Computed values

Q: What does r2SCAN give for LaNbSi (space group P4/nmm)?
A: The volume per atom is 23.4 Å³/atom.

Q: What does r2SCAN give for MgPtAu (space group Cmmm)?
A: The volume per atom is 16.2 Å³/atom.

Q: What does r2SCAN give for NaHf4IrBi2 (space group I4/mcm)?
A: The volume per atom is 22.1 Å³/atom.

Q: What does r2SCAN+U give for iron(III) arsenate (space group I-4)?
A: The volume per atom is 17.8 Å³/atom.
When FeAsO4 (P21/c) is measured, the volume is 12.36 Å³/atom (diffraction).

Q: What does PBEsol give for Cu3RhCl6 (space group R3)?
A: The volume per atom is 21.2 Å³/atom.

Task: estimate the r2SCAN+rVV10 result for NaLuSe2 (space group R-3m).
Answer: volume per atom 24.1 Å³/atom

Task: estimate the r2SCAN+rVV10 result for Ag2ZrCl6 (space group P-31m).
Answer: volume per atom 23.9 Å³/atom

Q: What does r2SCAN+rVV10 give for titanium(IV) oxybromide (space group C2/m)?
A: The volume per atom is 21.6 Å³/atom.

Q: What does r2SCAN give for CsCl-type ScPt?
A: The volume per atom is 17.7 Å³/atom.
Measurements on ScPt (Pm-3m) find a volume of 17.48 Å³/atom (diffraction).

Task: estimate the r2SCAN+rVV10 result for LiBiWO6 (space group P312).
Answer: volume per atom 11.0 Å³/atom

Task: estimate the r2SCAN result for Rb2ZrF6 (space group P-3m1).
Answer: volume per atom 17.2 Å³/atom
When it is measured, the volume is 17.60 Å³/atom (diffraction).

Q: What does r2SCAN give for sodium orthoplumbate (space group P-1)?
A: The volume per atom is 15.4 Å³/atom.